AgSF6 [Fm-3m] | LDA | Poisson's ratio (Hill average): 0.406
A15 Ta3Au [Pm-3n] | PBEsol | Poisson's ratio (Hill average): 0.347 | longitudinal speed of sound in a polycrystal: 4.260 km/s | transverse speed of sound in a polycrystal: 2.064 km/s | elastic Debye temperature: 266.8 K
NaRa2O6Cl [Fm-3m] | PBEsol | Poisson's ratio (Hill average): 0.284 | longitudinal speed of sound in a polycrystal: 4.503 km/s | transverse speed of sound in a polycrystal: 2.472 km/s | elastic Debye temperature: 343.5 K
half-Heusler TaPtGa | vdW-DF3-opt1 | Poisson's ratio (Hill average): 0.333 | longitudinal speed of sound in a polycrystal: 4.557 km/s | transverse speed of sound in a polycrystal: 2.281 km/s | elastic Debye temperature: 290.3 K
Mg2CoAg [P4/mmm] | r2SCAN | Poisson's ratio (Hill average): 0.275 | longitudinal speed of sound in a polycrystal: 5.055 km/s | transverse speed of sound in a polycrystal: 2.816 km/s | elastic Debye temperature: 374.3 K
Ba2SrSc [Pmmm] | PBEsol | Poisson's ratio (Hill average): 0.228 | longitudinal speed of sound in a polycrystal: 2.707 km/s | transverse speed of sound in a polycrystal: 1.608 km/s | elastic Debye temperature: 150.8 K
Rb2MgZnF6 [Fm-3m] | PBEsol | Poisson's ratio (Hill average): 0.271 | longitudinal speed of sound in a polycrystal: 5.361 km/s | transverse speed of sound in a polycrystal: 3.005 km/s | elastic Debye temperature: 417.1 K
TiIr4Pt [F-43m] | PBEsol | Poisson's ratio (Hill average): 0.336 | longitudinal speed of sound in a polycrystal: 4.851 km/s | transverse speed of sound in a polycrystal: 2.411 km/s | elastic Debye temperature: 323.5 K
CaBe3 [P63/mmc] | PBEsol (remark: doubtful) | Poisson's ratio (Hill average): 0.235
InHgF3 [Pm-3m] | vdW-DF-cx | Poisson's ratio (Hill average): 0.407
BaMgAu2Zn2 [P-3m1] | PBEsol | Poisson's ratio (Hill average): 0.332 | longitudinal speed of sound in a polycrystal: 3.307 km/s | transverse speed of sound in a polycrystal: 1.660 km/s | elastic Debye temperature: 198.2 K
TaV2N [C2/m] | PBEsol | Poisson's ratio (Hill average): 0.299 | longitudinal speed of sound in a polycrystal: 6.333 km/s | transverse speed of sound in a polycrystal: 3.389 km/s | elastic Debye temperature: 490.6 K
tricalcium silicate (Ca3SiO5) [P-43m] | HSE06 | Poisson's ratio (Hill average): 0.318 | longitudinal speed of sound in a polycrystal: 7.424 km/s | transverse speed of sound in a polycrystal: 3.838 km/s | elastic Debye temperature: 534.7 K
HfMoGe2 [Imm2] | PBEsol | Poisson's ratio (Hill average): 0.392 | longitudinal speed of sound in a polycrystal: 4.473 km/s | transverse speed of sound in a polycrystal: 1.889 km/s | elastic Debye temperature: 243.6 K
rock-salt lanthanum monoselenide [Fm-3m] | PBEsol | Poisson's ratio (Hill average): 0.303 | longitudinal speed of sound in a polycrystal: 4.346 km/s | transverse speed of sound in a polycrystal: 2.309 km/s | elastic Debye temperature: 255.3 K [measured: Debye temperature 231 K (NaCl type, calorimetric, from specific heat at helium temperatures)]
ZrCo3B [Pm-3m] | PBEsol | Poisson's ratio (Hill average): 0.298 | longitudinal speed of sound in a polycrystal: 6.719 km/s | transverse speed of sound in a polycrystal: 3.601 km/s | elastic Debye temperature: 535.2 K
Co6CuRuAl4 [I4mm] | PBEsol | Poisson's ratio (Hill average): 0.310 | longitudinal speed of sound in a polycrystal: 6.308 km/s | transverse speed of sound in a polycrystal: 3.311 km/s | elastic Debye temperature: 487.1 K
Ba2ZrPtO6 [Fm-3m] | PBEsol | Poisson's ratio (Hill average): 0.273 | longitudinal speed of sound in a polycrystal: 6.126 km/s | transverse speed of sound in a polycrystal: 3.424 km/s | elastic Debye temperature: 475.8 K
Zr2AlIn [Pmmm] | PBEsol | Poisson's ratio (Hill average): 0.289 | longitudinal speed of sound in a polycrystal: 5.149 km/s | transverse speed of sound in a polycrystal: 2.805 km/s | elastic Debye temperature: 342.9 K
RhAl3 [Pm-3n] | PBEsol | Poisson's ratio (Hill average): 0.234 | longitudinal speed of sound in a polycrystal: 7.164 km/s | transverse speed of sound in a polycrystal: 4.222 km/s | elastic Debye temperature: 571.9 K
pyrite-type tin dioxide [Pa-3] | r2SCAN | Poisson's ratio (Hill average): 0.281 | longitudinal speed of sound in a polycrystal: 7.176 km/s | transverse speed of sound in a polycrystal: 3.961 km/s | elastic Debye temperature: 588.9 K [measured: SnO2 (P42/mnm): Poisson's ratio 0.29 (single crystal, Voigt-Reuss-Hill average of ultrasonic elastic constants), transverse speed of sound 3.81 km/s, Debye temperature 570 K; SnO2 (rutile, P42/mnm): longitudinal speed of sound 7.062 km/s (298 K, Hill average from single-crystal constants, ultrasonic pulse)]